Simulation summary

monoclinic Ag2CdSSe3Si [Cm, no. 8] was studied in r2SCAN+rVV10, where its computed lowest direct bandgap equals 0.946 eV. trigonal AsGaSr [P3m1, no. 156] (with the lattice vectors of SrGaSb) was studied in DFT (PBEsol), where its computed lowest direct bandgap equals 0.738 eV. Within HSE06 hybrid DFT, CaCl2 [Fm-3m] is found to have a computed lowest direct bandgap of 6.269 eV. Experiment gives CaCl2 (Pnnm) a band gap of 10.5 eV (single crystal, XPS and quantum yield). Within LAK, tetragonal B2NP [I-42d, no. 122] is found to have a computed lowest direct bandgap of 3.087 eV. Mg5CdO6 [P2/m] (on the lattice of Mg5ZnO6) was studied in DFT (PBEsol), where its computed lowest direct bandgap equals 3.333 eV. Within r2SCAN-L, orthorhombic TiSiO4 (titanium orthosilicate) [Pnc2, no. 30] is found to have a computed lowest direct bandgap of 2.822 eV. Within HSE06 hybrid DFT, cubic AuBrRb2 [Fm-3m, no. 225] (with the lattice vectors of Cs2AuBr) is found to have a computed lowest direct bandgap of 3.717 eV. Within M11, tetragonal Hg2MgN4W [I-42m, no. 121] is found to have a computed lowest direct bandgap of 6.882 eV. Within HSE06 hybrid DFT, orthorhombic Ca3OSi [Imma, no. 74] (ε_biax = -2% in the (001) plane) is found to have a computed lowest direct bandgap of 0.481 eV, an energy difference ΔE with respect to the unstrained lattice of 7.960 meV atom⁻¹ and a mean in-plane stress σ_∥ (positive = tensile) of -3.149 GPa. When unstrained Ca3OSi (Imma) is measured, the band gap is 0.87 eV (powder, diffuse reflectance). Within DSH, tetragonal BaO8PbW2 [I-4m2, no. 119] is found to have a computed lowest direct bandgap of 7.486 eV. rhombohedral ZnSnF6 (zinc hexafluorostannate) [R-3, no. 148] was studied in r2SCAN+SOC, where its computed lowest direct bandgap equals 3.022 eV. tetragonal AuInO4Ra2 [P4/mmm, no. 123] was studied in mTASK, where its computed lowest direct bandgap equals 2.653 eV. orthorhombic SSeSi [Cmmm, no. 65] (pressurized to 2 GPa) was studied in optPBE-vdW, where its computed lowest direct bandgap equals 2.004 eV. rhombohedral CaIO6RbSr [R3, no. 146] (pressurized to 5 GPa) was studied in r2SCAN meta-GGA, where its computed lowest direct bandgap equals 4.122 eV. Within DFT (PBEsol), shirokshinite (F2KMg2NaO10Si4) (ε_[100] = -3%, uniaxial) is found to have a computed lowest direct bandgap of 5.276 eV. β-gallia [C2/m, no. 12] ((010)-plane biaxial strain: +3%, cell clamped out of plane) was studied in vdW-DF-cx, where its computed lowest direct bandgap equals 1.584 eV. As measured, unstrained Ga2O3 (β, C2/m) has a smallest direct gap of 4.9 eV (ARPES). Within LMBJ, tetragonal GeK2MgSe4 [I-42m, no. 121] ((110)-plane biaxial strain: +3.6%, cell clamped out of plane) is found to have a computed lowest direct bandgap of 2.797 eV. tetragonal scheelite bismuth orthovanadate [I41/a, no. 88] was studied in DFT-LDA, where its computed lowest direct bandgap equals 2.104 eV. Within GW (G0W0@HSE06), hexagonal InScSe2 [P63/mmc, no. 194] (ε_biax = -1% in the (0001) plane) is found to have a computed lowest direct bandgap of 2.322 eV. Within HSE06 hybrid DFT, tetragonal AgCdCuS4Sn [I-4, no. 82] is found to have a computed lowest direct bandgap of 1.109 eV. rhombohedral Cd3Mg2SSe4 [R3m, no. 160] was studied in HSE06 hybrid DFT, where its computed lowest direct bandgap equals 1.970 eV and its directionally averaged hole effective mass (harmonic mean) equals 0.438 m_0. Within HISS, trigonal As4Ga6PSb [P3m1, no. 156] is found to have a computed lowest direct bandgap of 0.746 eV. Within r2SCAN meta-GGA, VCoSi [F-43m] (+2.4% biaxial strain in the (001) plane) is found to have a computed lowest direct bandgap of 1.129 eV. Within BEEF-vdW, rhombohedral BaTiO3 [R3m] (-0.8% biaxial strain in the (11-20) plane) is found to have a computed lowest direct bandgap of 2.984 eV. When unstrained BaTiO3 (tetragonal, P4mm) is measured, the smallest direct gap is 3.05 eV (single crystal, 298 K, from k^2 extrapolation, optical absorption edge).